First-principles data

| compound | symmetry | system | functional | remark | E_vac − E_CBM [eV] | lab value |
|---|---|---|---|---|---|---|
| NaAlSi(100) surface | P4/nmm, No. 129 | film thickness 4.1 Å | PBE+D3(BJ) | - | 2.98 | - |
| orthorhombic LaTaO4(010) surface | - | film thickness 7.5 Å | vdW-DF-C09 | - | 3.12 | - |
| Cd2SeTe(11-20) surface | P3m1, No. 156 | film thickness 6.8 Å | HSE06@PBE | - | 3.78 | - |
| zinc-blende ZnSe(110) surface | - | film thickness 10.0 Å | PBEsol+D3(BJ) | - | 3.82 | electron affinity 4.12 eV ((110) face, photoemission ionisation energy minus band gap) |
| α-GeTe | R3m | (11-20) surface, 22.9 Å film | HSEsol | - | 4.21 | GeTe (R3m): electron affinity 4.2 eV (2e+20 carriers per cm³, from Al-Al2O3-GeTe junction, tunnelling) |
| Mg2CdZnS4(11-20) surface | R-3m, No. 166 | film thickness 7.4 Å | DFT (PBEsol) | - | 4.18 | - |
| HfSSe | P2/m, No. 10 | 2D slab, 3-layer | r2SCAN+D3(BJ) | - | 5.18 | - |
| Al3P2As(11-20) surface | P3m1, No. 156 | film thickness 3.9 Å | HSE06 hybrid DFT | - | 3.47 | - |
| YNaOS(11-20) surface | P3m1, No. 156 | film thickness 8.5 Å | DFT-LDA | - | 2.36 | - |
| SiGe5C6 | P31m | (10-10) surface, 9.5 Å film | HSE06 hybrid DFT | - | 4.01 | - |
| Sn2Pt2S7Se | Cm, No. 8 | 2D slab, 2-layer | PBE+D3(BJ) | doubtful | 5.02 | - |
| Ga2AlP3(100) surface | Imm2, No. 44 | film thickness 7.7 Å | RPBE+D3 | - | 4.06 | - |
| ZnO | F-43m | (110) surface, 6.4 Å film | DFT (PBEsol) | - | 4.70 | ZnO (wurtzite, P63mc): electron affinity 4.35 eV |
| MgMnZn2Cl8 | - | 2D slab | DFT (PBE) | - | 4.25 | - |
| Si2CGe(11-20) surface | P3m1, No. 156 | film thickness 3.5 Å | optB88-vdW | - | 4.44 | - |
| InScO3(001) surface | C2/m, No. 12 | film thickness 6.6 Å | DFT (PBE) | - | 3.94 | - |
| BaSnPCl | - | 2D slab | HSE06 hybrid DFT | doubtful | 3.44 | - |
| GeSc2Te4 | I-4m2 | (100) surface, 5.9 Å film | DFT (PBE) | - | 4.20 | - |
| PbSnTe2(11-20) surface | R-3m, No. 166 | film thickness 9.2 Å | DFT (PBE) | - | 3.89 | - |
| CaCl2(111) surface | Fm-3m, No. 225 | film thickness 15.3 Å | PW91 | - | 2.36 | - |
| ilmenite MgTiO3(0001) surface | - | film thickness 18.5 Å | BLYP | - | 2.23 | - |
| SnGe2N4 | P21/m | (010) surface, 4.8 Å film | SCAN | - | 5.87 | - |
| ferroelectric LiTaO3 | R3c | (11-20) surface, 5.1 Å film | DFT-LDA | - | 2.81 | - |
| ZrSSe | P3m1, No. 156 | 2D slab, thickness 1 layer | PBE+D3(BJ) | - | 5.18 | - |
| BiSbSeTe2 | - | 2D slab | DFT (PBE) | - | 4.48 | - |
| WMoSe3Te | - | 2D slab | r2SCAN meta-GGA | doubtful | 4.08 | - |
| GaSb-I(110) surface | - | film thickness 11.0 Å | revPBE | - | 3.94 | electron affinity 4.06 eV (single crystal, (110) face, photoelectric threshold minus gap) |
| Janus SnSSe | P3m1, No. 156 | 2D slab, 5-layer | r2SCAN+D3(BJ) | doubtful | 5.04 | - |
| SnGeS3 | P21/c, No. 14 | 2D slab, thickness 1 layer | HSE06 hybrid DFT | - | 3.50 | - |
| ZrTiSeS3O2 | - | 2D slab | DFT (PBEsol) | doubtful | 4.59 | - |
| CdI2-type HfSe2 | - | 2D slab, 3-layer | PBE+D3(BJ) | - | 5.06 | - |
| SnSi3 | Pmn21 | (100) surface, 6.0 Å film, hydrogen-capped | r2SCAN meta-GGA | - | 3.30 | - |